Calculated properties

Q: What does TPSS give for AlB2-type ZrB2 (shear strain of +4.5% between the [11-20] and [1-100] directions)?
A: The near-Fermi-level density of states (DOS, window half-width ≈ 0.2 eV) is 0.100 states/eV per atom, the strain energy E_s is 17.11 meV atom⁻¹ and the shear stress τ is 11.85 GPa.

Task: estimate the hybrid DFT (HSE06) result for MgGeO3 [C2/m] (on the lattice of MgSiO3).
Answer: computed band gap 5.22 eV
When unstrained MgGeO3 (Pbca) is measured, the optical gap is 5.68 eV (polycrystal, 295 K, diffuse reflectance).

Task: estimate the DFT (PBEsol) result for cubic Ca3SiO5 [P-43m].
Answer: static k value 10.7

Task: estimate the DFT (PBEsol) result for tetragonal silver copper indium sulfide (AgCu2InS4) [I-42m] (remark: without LO-TO splitting).
Answer: top zone-centre optical mode 325 cm-1

Task: estimate the SOGGA11 result for tetragonal potassium mercury selenide (K2HgSe2) [I4/mmm].
Answer: relative permittivity ε_r (electronic contribution, averaged over directions) 3.251 and orientationally averaged refractive index in the long-wavelength limit 1.803

Task: estimate the DFT (r2SCAN) result for rhombohedral Ni-Au-Sn compound Ni5AuSn6 [R-3] ((0001)-plane biaxial strain: -1.5%).
Answer: near-Fermi-level density of states (DOS, window half-width ≈ 0.4 eV) 0.453 states/eV per atom, strain energy E_s 4.674 meV atom⁻¹ and average in-plane stress (σ_xx + σ_yy)/2 (tensile > 0) -2.796 GPa

Q: What does rVV10 give for trigonal ordered HfS0.5Se1.5 [P-3m1]?
A: The elastic stiffness coefficient c13 is 10.86 GPa, the elastic stiffness coefficient c33 is 42.18 GPa, the elastic stiffness coefficient c44 is 10.58 GPa and the Poisson's ratio (Hill) is 0.234.

Task: estimate the r2SCAN-L result for tetragonal hafnium ruthenium boride (HfRu2B2) [I4/mmm] (at 8 gigapascals).
Answer: volume 11.8 Å3/atom

Task: estimate the M06-SX result for rhombohedral lithium cadmium tin bromide (Li2CdSnBr6) [R3] (+1.5% (10-10) biaxial strain, out-of-plane dimension fixed).
Answer: computed minimum direct band gap 3.855 eV

Task: estimate the DFT (r2SCAN) result for tetragonal calcium ruthenium rhodium phosphide (CaRuRhP2) [I-4m2] (in the SrRuRhP2 lattice).
Answer: mean nearest-neighbour (NN) spacing 2.526 Å and Ca-site bond length averaged over the 16 nearest neighbours 3.423 Å

Q: What does LDA (VWN) give for CoSi [Pnma] (+1.2% biaxial strain in the (001) plane)?
A: The near-Fermi-level density of states (DOS, window half-width ≈ 0.2 eV) is 0.642 states/eV per atom.

Q: What does HISS give for trigonal RbLiTeBr6 [P312]?
A: The incompressibility is 11 GPa.

Task: estimate the DFT (r2SCAN) result for orthorhombic potassium aluminum fluoride (KAl2F7) [Cmmm].
Answer: lowest Γ-point phonon frequency excluding acoustic modes (imaginary reported as negative) -92.59 cm-1, relative permittivity ε_r (electronic contribution, averaged over directions) 2.049 and orientationally averaged refractive index in the long-wavelength limit 1.431

Task: estimate the PET-MAD-S 1.6+D3(BJ) (machine-learned potential) result for orthorhombic GaAlAsSb [Pmc2_1] ((100)-plane biaxial strain: +1%).
Answer: strain energy E_s 2.094 meV atom⁻¹ and average in-plane stress (σ_xx + σ_yy)/2 (tensile > 0) 1.285 GPa

Task: estimate the hybrid DFT (HSE06) result for cubic Mn-Co-Al compound Mn2CoAl [F-43m] (shear strain of +3% between the [110] and [001] directions) (remark: doubtful: the run may have ended in a false, metastable or unconverged electronic or spin state).
Answer: largest atomic spin magnetic moment 3.813 Bohr magnetons

Task: estimate the DFT-LDA result for rhombohedral Al5NP3As [R3m].
Answer: enthalpy of formation -0.61 eV per atom